Neutral V<sub>O</sub> (site 1 of 6) in triclinic HfTi<sub>2</sub>O<sub>6</sub> (P1) (36-atom supercell) was studied in PBEsol0, where its calculated largest energy gap near the Fermi level equals 2.749 eV, its calculated electronic gap between occupied and empty levels equals 2.454 eV, its total magnetization of the cell equals 2 Bohr magnetons and its largest local magnetic moment (spin contribution) equals 0.676 Bohr magnetons.
In experiments on undoped BiOBr (P4/nmm), the band gap is 2.75 eV. Within rev-vdW-DF2, neutral V<sub>Br</sub> in tetragonal BiOBr (P4/nmm) (24-atom supercell) (remark: doubtful: the moment doesn't fit the electron count, so bands are partly filled on this k-mesh) is found to have a calculated largest energy gap near the Fermi level of 1.897 eV and a calculated electronic gap between occupied and empty levels of 0.000 eV.
Experiment gives undoped NiWO4 (monoclinic wolframite, P2/c) a band gap of 3.0 eV (powder, 300 K, optical absorption). Within HSE06, Se substituting for O (next to 1 Ni and 2 W) in NiWO4 (P2/c) (1 in 16) (remark: not the ground state) is found to have a calculated largest energy gap near the Fermi level of 2.456 eV, a calculated electronic gap between occupied and empty levels of 2.456 eV, a total magnetization of the cell of 8 Bohr magnetons and a largest local magnetic moment (spin contribution) of 1.768 Bohr magnetons.
Within DSH, neutral V<sub>Ba</sub> in monoclinic NaBaBO<sub>3</sub> (C2/m) (48-atom supercell) (remark: doubtful: the k-mesh, or the interpolation on it, may be too coarse) is found to have a calculated largest energy gap near the Fermi level of 4.861 eV and a calculated electronic gap between occupied and empty levels of 0.842 eV.
trigonal Na<sub>3</sub>Ag<sub>3</sub>Mn<sub>3</sub>Te<sub>5</sub>S (P31m) (pair arrangement: intermediate) was studied in PBEsol (remark: not the ground state), where its calculated largest energy gap near the Fermi level equals 0.227 eV and its calculated electronic gap between occupied and empty levels equals 0.227 eV.
Within HSE06, rhombohedral YSc<sub>3</sub>In<sub>4</sub>N<sub>8</sub> (R3m) is found to have a calculated largest energy gap near the Fermi level of 1.538 eV and a calculated electronic gap between occupied and empty levels of 1.538 eV.
Neutral Cd<sub>Pb</sub> (site 2 of 2) in monoclinic Pb<sub>3</sub>Cd<sub>2</sub>S<sub>5</sub> (C2/m) (30-atom supercell) was studied in HSE06, where its calculated largest energy gap near the Fermi level equals 1.925 eV and its calculated electronic gap between occupied and empty levels equals 1.925 eV.
Within r2SCAN, neutral V<sub>Ge</sub> (site 2 of 2) in tetragonal YGe<sub>2</sub>TaO<sub>8</sub> (I-4m2) (36-atom supercell) is found to have a calculated largest energy gap near the Fermi level of 2.265 eV and a calculated electronic gap between occupied and empty levels of 1.183 eV.
A sheet of WMoVSe6 was studied in HSE06, where its calculated largest energy gap near the Fermi level equals 0.777 eV, its calculated electronic gap between occupied and empty levels equals 0.777 eV and its largest local magnetic moment (spin contribution) equals 1.240 Bohr magnetons.
In experiments on undoped SnSe2 (1T layered hexagonal (trigonal), P-3m1), the band gap is 1.0 eV (optical absorption). Si<sub>Sn</sub> in CdI2-type SnSe<sub>2</sub> (on 1 of 9 sublattice sites) was studied in r²SCAN50, where its calculated largest energy gap near the Fermi level equals 3.281 eV and its calculated electronic gap between occupied and empty levels equals 3.281 eV.
Neutral Al<sub>Mg</sub> (site 3 of 3) in monoclinic Mg<sub>3</sub>Al<sub>2</sub>GeO<sub>8</sub> (Cm) (28-atom supercell) was studied in PBEsol, where its calculated largest energy gap near the Fermi level equals 2.534 eV and its calculated electronic gap between occupied and empty levels equals 0.000 eV.
Mg<sub>Be</sub> in rhombohedral K<sub>2</sub>SrBe<sub>2</sub>F<sub>8</sub> (R-3m) (on 1 of 8 sublattice sites) was studied in HSE06, where its calculated largest energy gap near the Fermi level equals 9.149 eV and its calculated electronic gap between occupied and empty levels equals 9.149 eV.
tetragonal BaMg<sub>2</sub>As<sub>2</sub> (I4/mmm) was studied in r²SCAN+D3(BJ)-ATM, where its calculated largest energy gap near the Fermi level equals 0.924 eV and its calculated electronic gap between occupied and empty levels equals 0.924 eV.
Measurements on undoped ZnGeAs2 (chalcopyrite, I-42d) find a band gap of 1.15 eV (at Γ). Within HSE06, Ag<sub>Ge</sub> in chalcopyrite ZnGeAs<sub>2</sub> (on 1 of 8 sublattice sites) is found to have a calculated largest energy gap near the Fermi level of 0.451 eV and a calculated electronic gap between occupied and empty levels of 0.000 eV.
A neutral N vacancy (site 3 of 8) in InAl7N8 (Pm) (32-atom cell) was studied in PBEsol, where its calculated largest energy gap near the Fermi level equals 2.240 eV and its calculated electronic gap between occupied and empty levels equals 0.000 eV.
Cu substituting for Be in BeCd2SeTe2 (I-4m2) (1 in 5) was studied in WC, where its calculated largest energy gap near the Fermi level equals 0.767 eV and its calculated electronic gap between occupied and empty levels equals 0.000 eV.
Within HSE06, Se<sub>Te</sub> in cubic Mg<sub>3</sub>HgTe<sub>4</sub> (P-43m) (on 1 of 16 sublattice sites) is found to have a calculated largest energy gap near the Fermi level of 1.993 eV and a calculated electronic gap between occupied and empty levels of 1.993 eV.
Within r2SCAN, Al<sub>Sn</sub> (site 4 of 4) in trigonal Pb<sub>2</sub>Sn<sub>4</sub>S<sub>3</sub>Se<sub>3</sub> (P3m1) (on 1 of 12 sublattice sites) is found to have a calculated largest energy gap near the Fermi level of 0.401 eV and a calculated electronic gap between occupied and empty levels of 0.000 eV.
Sb<sub>Mg</sub> (site 1 of 2) in triclinic MgS<sub>2</sub>O<sub>7</sub> (P-1) (25% Sb doping) was studied in HSE06, where its calculated largest energy gap near the Fermi level equals 2.734 eV, its calculated electronic gap between occupied and empty levels equals 2.324 eV and its total magnetization of the cell equals 1 Bohr magnetons.
Within HSE06, orthorhombic B<sub>4</sub>P<sub>3</sub>As (Amm2) is found to have a calculated largest energy gap near the Fermi level of 1.839 eV and a calculated electronic gap between occupied and empty levels of 1.839 eV.
Within DD-RSH-CAM, neutral Zn<sub>Cd</sub> in hexagonal MgCdZnSe<sub>3</sub> (P6<sub>3</sub>mc) (36-atom supercell) is found to have a calculated largest energy gap near the Fermi level of 2.694 eV and a calculated electronic gap between occupied and empty levels of 2.694 eV.
Experimentally, undoped AlN (2H, P63mc) has a band gap of 6.2 eV (300 K). Br<sub>N</sub> in AlN (on 1 of 36 sublattice sites) was studied in r²SCANh, where its calculated largest energy gap near the Fermi level equals 4.831 eV and its calculated electronic gap between occupied and empty levels equals 0.246 eV.
Within r2SCAN, Ta<sub>Mo</sub> (site 3 of 3) in orthorhombic WMo<sub>3</sub>Se<sub>4</sub>Te<sub>4</sub> (Pmm2) (on 1 of 6 sublattice sites) is found to have a calculated largest energy gap near the Fermi level of 0.673 eV and a calculated electronic gap between occupied and empty levels of 0.000 eV.
Neutral V<sub>Mg</sub> in hexagonal Mg<sub>3</sub>BN<sub>3</sub> (P6<sub>3</sub>/m) (28-atom supercell) was studied in PBEsol, where its calculated largest energy gap near the Fermi level equals 1.419 eV and its calculated electronic gap between occupied and empty levels equals 1.419 eV.